Computed values

According to SevenNet-0+D3(BJ) (machine-learned potential), ordered Sn0.5Ge0.25Si0.25O2 (space group #6) has a K0 of 222 GPa. According to PET-OMAD-S (machine-learned potential), ordered Cd0.75Hg0.25S0.25Te0.75 (space group #6) has a K0 of 43 GPa. According to r²SCAN, cubic cesium tin bromide (space group #221) has a K0 of 22 GPa. In experiments on Ni (Fm-3m), the bulk modulus is 176 GPa (fcc, commercial purity). At the LDA level, fcc nickel shows a K0 of 252 GPa. According to PBEsol, Al4NAs3 (space group Pmm2) has a K0 of 85 GPa. At the LDA level, ordered AlTe0.5Se0.5 (space group #160) shows a K0 of 29 GPa. At the r²SCAN level, CGe4Si7 (space group #8) shows a K0 of 95 GPa. At the MACE-MPA-0 (machine-learned potential) level, SrPBr (space group #107) shows a K0 of 16 GPa. At the PET-OMat-S (machine-learned potential) level, Pd2TaScGe2 (space group #160) shows a K0 of 130 GPa. According to LDA, NiSnCl6 (space group R3) has a K0 of 25 GPa. At the PET-MAD-S 1.6 (machine-learned potential) level, TiZr2N3 (space group #12) shows a K0 of 218 GPa. At the MACE-MPA-0 (machine-learned potential) level, SnPbSr2O6 (space group #123) shows a K0 of 127 GPa. According to MACE-MPA-0 (machine-learned potential), Cu3KO2 (space group #166) has a K0 of 37 GPa. At the Stillinger-Weber (force field) level, ZnHg3Se4 (space group P-43m) shows a K0 of 55 GPa. According to PBEsol, Na2MnF6 (space group Fm-3m) has a K0 of 29 GPa. At the PBE+D4 level, Al4Sb3Bi (space group #115) shows a K0 of 51 GPa. According to MACE-MPA-0 (machine-learned potential), PtCo2Ru2Si10 (space group #160) has a K0 of 162 GPa. According to PBEsol, SrFeO2 (space group P4/mmm) has a K0 of 114 GPa. According to MACE-MPA-0 (machine-learned potential), Ti4Si3Ge (space group P2/m) (remark: doubtful) has a K0 of 121 GPa. According to PET-MAD-S 1.6 (machine-learned potential), B4PAsSb2 (space group P3m1) has a K0 of 128 GPa. As measured, ZnTe (F-43m) has a bulk modulus of 51 GPa. At the MACE-MPA-0 (machine-learned potential) level, wurtzite ZnTe (space group P63mc) shows a K0 of 47 GPa. Measurements on LiF (Fm-3m) find a bulk modulus of 69.9 GPa (4.2 K). According to PBEsol, lithium fluoride (space group #225) has a K0 of 75 GPa. According to MACE-MPA-0 (machine-learned potential), Nb3CN2 (space group #164) has a K0 of 325 GPa. According to PBE+D3(BJ), Ga2SeS (space group R3m) has a K0 of 33 GPa.